First-principles data

Q: What does WC give for one-dimensional long-period superstructure PdCu3 (P4/mmm) (at p = 4.5 GPa)?
A: The density of states within about 0.4 eV of the Fermi energy is 0.299 states/eV per atom.

Q: What does PBE give for 2H-aluminium phosphide?
A: The C33 is 169.0 GPa, the C44 is 37.62 GPa, the νH is 0.267, the Vickers hardness HV from an empirical formula is 6.895 GPa, the longitudinal wave speed cL in a polycrystal is 7.891 km/s and the vt (polycrystal) is 4.449 km/s.
As measured, AlP (F-43m) has a microindentation hardness of 5.5 GPa.

Task: estimate the r2SCAN result for LuNaO2 (R-3m) (at 1.5 GPa).
Answer: a-axis lattice constant 3.382 Å, unit-cell edge length c 19.22 Å, density 6.016 g/cm3, nearest-neighbor distance averaged over all atoms 2.138 Å and avg. NN distance at the Na site (2 neighbors) 2.103 Å
Experiment gives LuNaO2 (R-3m) at ambient pressure a = 3.352, c = 16.53 Å.

Task: estimate the LAK result for Mg3CdZn2O6 (Cm) (remark: doubtful).
Answer: harmonic average of the effective mass of holes over crystal directions 1.143 m_0